Calculated properties

trigonal Rb<sub>2</sub>TiCl<sub>6</sub> (P-3m1) by HSE06 → calculated band gap E<sub>g</sub> 3.50 eV
orthorhombic La<sub>3</sub>In<sub>2</sub> (Immm), (010) plane strained biaxially by -3.6% by HSE06 → calculated band gap E<sub>g</sub> 0.00 eV
rhombohedral In<sub>3</sub>GaSe<sub>3</sub>S (R3m), external pressure of 2 GPa by GAM → calculated band gap E<sub>g</sub> 0.70 eV
Zr2S3Se (Pm) by HSE06 → calculated band gap E<sub>g</sub> 1.43 eV
rhombohedral Sc<sub>4</sub>PdNi<sub>2</sub>Cu (R-3m), strained +1.5% in shear between [0001] and [1-100] by r2SCAN → calculated band gap E<sub>g</sub> 0.00 eV
Cs2SrF4 (I4/mmm), -0.5% biaxial strain in the (001) plane by PBEsol → calculated band gap E<sub>g</sub> 5.77 eV
GaAl3N4 (Cm), -0.5% biaxial strain in the (001) plane by PBEsol → calculated band gap E<sub>g</sub> 3.47 eV [measured: GaAl3N4 (alloy, P63mc): band gap 5.2 eV (film, doped, 295 K, photoluminescence)]
monoclinic Ba<sub>2</sub>LaNbO<sub>6</sub> (C2/m), uniaxial strain ε = +2% along [010] by mTASK → calculated band gap E<sub>g</sub> 4.39 eV